Computed values

MS2 gives the Ta-Co compound Ta2Co in I4/mcm (remark: doubtful: it includes the strain energy of another functional's geometry) a heat of formation of -0.23 eV atom⁻¹.

SevenNet-l3i5 (machine-learned potential) predicts that CsBa2PI2 in P-6m2 has a heat of formation of -1.50 eV atom⁻¹.

r2SCAN+D3(BJ) predicts that NaBiF4 (sodium bismuth fluoride) in R-3m (remark: doubtful: it includes the strain energy of another functional's geometry) has a heat of formation of -2.69 eV atom⁻¹.

r2SCAN+rVV10 gives TeGeO4 in Cmmm (remark: doubtful: it includes the strain energy of another functional's geometry) a heat of formation of -1.27 eV atom⁻¹.

r2SCAN predicts that NaSbCrO4 in P4322 has a largest on-site spin moment of 3.680 μ_B.

r2SCAN predicts that MgZn3O4 (magnesium zinc oxide) in P3m1 (under biaxial strain of -0.5% in the (0001) plane) has an out-of-plane strain ε⊥ for the (0001) orientation of 0.511 %.

CHGNet 0.3.0 (machine-learned potential) predicts that Sr2PbMnO6 (strontium lead manganese oxide) in P-3m1 (remark: not the ground state) has a lowest ω_opt(Γ) (< 0 if imaginary) of -94.42 cm-1.

PBEsol gives TiSiO4 in P21 a mass density of 1.886 g/cc, a mean nearest-neighbor separation of 1.653 Å, a lattice parameter along the a axis of 5.588 Å, a b of 9.111 Å, a lattice constant c of 5.589 Å and a lattice parameter β (conventional cell) of 120.0 °.

LDA gives layered alpha-LiAlO2 a calculated bandgap of 6.62 eV.

r2SCAN gives Sb in I41/amd a calculated bandgap of 0.00 eV. As measured, Sb (amorphous) has a band gap of 0.1 eV.

MACE-MPA-0 (machine-learned potential) gives the Li-Pd-Ga compound LiPdGa2 in Fm-3m a heat of formation of -0.53 eV atom⁻¹.

LAK gives Ba2SrTi3O9 (barium strontium titanium oxide) in Cmmm (under uniaxial strain of +2.4% in the [100] direction) a calculated bandgap of 2.27 eV.

PBEsol gives Mo2FeB2 (molybdenum iron boride) in P4/mbm (under uniaxial strain of -1% in the [100] direction) a lattice constant c of 3.150 Å, a mass density of 8.791 g/cc, a mean nearest-neighbor separation of 2.107 Å, a shortest Mo–X distance (X in the first shell) of 2.299 Å, a maximum first-shell Mo–neighbour separation r_max of 2.317 Å and a ⟨ε⊥⟩ of 0.306 %. Measurements on unstrained Mo2FeB2 (P4/mbm) find a = 5.782, c = 3.148 Å (powder) and a density of 8.441 g/cm³.

PBE gives NaCl-type LaAs (under biaxial strain of +1.5% in the (001) plane) a strain energy per atom of 6.256 meV per atom and a mean in-plane normal stress in the tension-positive convention of 2.254 GPa.

PBE+D3(BJ) predicts that α-AlPO4 has an average electron effective mass of 0.52 m0.

WC gives BaVSe3 (barium vanadium selenide) in P63/mmc (spins antiparallel between neighbouring (0001) planes) a DOS within ~0.2 eV of EF of 0.940 states/eV per atom and a largest on-site spin moment of 0.999 μ_B.

SevenNet-l3i5 (machine-learned potential) predicts that tetragonal SrSnO3 in I4/mcm has an average volume per atom of 13.8 A^3/atom. As measured, SrSnO3 (Pnma) has a volume of 13.13 Å³/atom (diffraction).

r2SCAN gives CdZn4O5 in I-4m2 (on the lattice of MgZn4O5) (remark: doubtful) an orientationally averaged effective hole mass (harmonic average) of 0.444 m0.

PBEsol predicts that Ir2GeSi in Pmn21 (under uniaxial strain of -2% in the [100] direction) has a lattice parameter along the a axis of 3.293 Å, a b of 5.611 Å, a lattice constant c of 6.332 Å, a mass density of 13.77 g/cc, a mean nearest-neighbor separation of 2.451 Å and a shortest Ge–X distance (X in the first shell) of 2.475 Å.

PBEsol gives FeMnNi2 in F-43m (remark: not the ground state) a mass density of 8.526 g/cc, a mean nearest-neighbor separation of 2.435 Å, a lattice parameter along the a axis of 5.623 Å and a Mn-site bond length averaged over the 8 nearest neighbours of 2.435 Å.

GLLB-SC gives Cd3MgS3Se in P3m1 a calculated lowest direct bandgap of 2.704 eV.

PBE predicts that WReS4 in P-6m2 (at 6 GPa) has a DOS within ~0.2 eV of EF of 0.496 states/eV per atom and a largest on-site spin moment of 0.000 μ_B.

r2SCAN predicts that L12-ordered Au3Cu (+2% strain along [001], no Poisson relaxation) has a mean Fermi velocity ⟨vF⟩ of 9.094 10⁵ m/s, a strain energy per atom of 3.315 meV per atom and an applied uniaxial stress (σ > 0 for tension) of 3.467 GPa.

r2SCAN+D3(BJ) gives MoReS4 (molybdenum rhenium sulfide) in Pm (under uniaxial strain of +1% in the [100] direction) a lattice parameter along the a axis of 5.578 Å, a b of 3.141 Å, a lattice constant c of 6.367 Å, a mass density of 6.380 g/cc, a mean nearest-neighbor separation of 2.382 Å and a shortest S–X distance (X in the first shell) of 2.366 Å.